First-principles data

With r²SCAN+rVV10 with HSE06 band edges, we obtain for rhombohedral RbPrSe₂(101̄4) contacted by 1T-PdTe₂(0001) (remark: this method failed a lab check: a barrier's change between two metals on one substrate; 4f levels left out) an electron Schottky barrier of 1.64 eV and a hole Schottky barrier of 0.878 eV. With r²SCAN+rVV10, we obtain for ZnTe (zinc telluride) a shear modulus of 25 GPa and a Young's modulus of elasticity of 65 GPa. Measurements on it find a shear modulus of 23.4 GPa and a Young's modulus of 61 GPa (literature aggregate value). Calculations on the orthorhombic Ti₆Ge₅(110)/orthorhombic Na₂PtO₂(011) interface with r²SCAN+rVV10 (remark: this method failed a lab check: work of separation) yield a work of separation (WoS) of 0.946 J/m^2. With HSE06 + spin-orbit coupling, we obtain for MgS/Zn0.8125Mg0.1875S0.625Se0.25Te0.125 on Zn0.1875Mg0.8125S(110) a conduction band lineup (Zn₀.₈₁₂₅Mg₀.₁₈₇₅S₀.₆₂₅Se₀.₂₅Te₀.₁₂₅ measured from MgS) of -0.513 eV, a valence band lineup (MgS measured from Zn₀.₈₁₂₅Mg₀.₁₈₇₅S₀.₆₂₅Se₀.₂₅Te₀.₁₂₅) of -1.52 eV, a calculated band gap of MgS of 4.56 eV and a calculated band gap of Zn₀.₈₁₂₅Mg₀.₁₈₇₅S₀.₆₂₅Se₀.₂₅Te₀.₁₂₅ of 2.53 eV. Calculations on the cubic ZrRu(100)/antiperovskite Ti₃AlC(100) interface with r²SCAN+rVV10 yield a work of separation (WoS) of 4.41 J/m^2, a closest atomic contact across the interface of 2.32 angstrom and a ΔΦ (ZrRu relative to Ti₃AlC) of 0.273 eV. With r²SCAN+rVV10, we obtain for the fcc Pt(110)/AlB2-type ThNi₂(101̄1) interface a work of separation (WoS) of 5.14 J/m^2, a closest atomic contact across the interface of 2.48 angstrom and a ΔΦ (Pt relative to ThNi₂) of 2.14 eV. With r²SCAN, we obtain for the calcium nickel phosphide Ca₂Ni₆P₅ (Pmmn) a magnetization M of 0.0 μ_B/atom. With r²SCAN+rVV10 with HSE06 band edges, we obtain for tetragonal PbTiO₃(100) contacted by α-Ta(110) (remark: this method failed a lab check: a barrier's change between two metals on one substrate) an electron Schottky barrier of 0.198 eV and a hole Schottky barrier of 2.66 eV. With r²SCAN+rVV10, we obtain for the antifluorite Rh₂P(110)/cubic La₂Hf₂O₇(110) interface (remark: this method failed a lab check: work of separation) a work of separation (WoS) of 0.888 J/m^2. With r²SCAN, we obtain for amorphous SiO₂/HfO₂ with a mixed-oxide dipole layer (75% Ba, 25% Lu) (remark: a learned potential made the glass) a change in threshold voltage of -1.09 V, a thickness increase of 2.91 angstrom and an energy per cation relative to the crystalline oxide of -1.17 eV. With r²SCAN+rVV10, we obtain for the hcp Os(101̄0)/hexagonal CrSi₂(101̄0) interface a closest atomic contact across the interface of 2.32 angstrom. Calculations on the hexagonal LiPd(101̄0)/orthorhombic In₄Te₃(010) interface with r²SCAN+rVV10 yield a closest atomic contact across the interface of 2.52 angstrom and an interface dipole of 0.251 eV.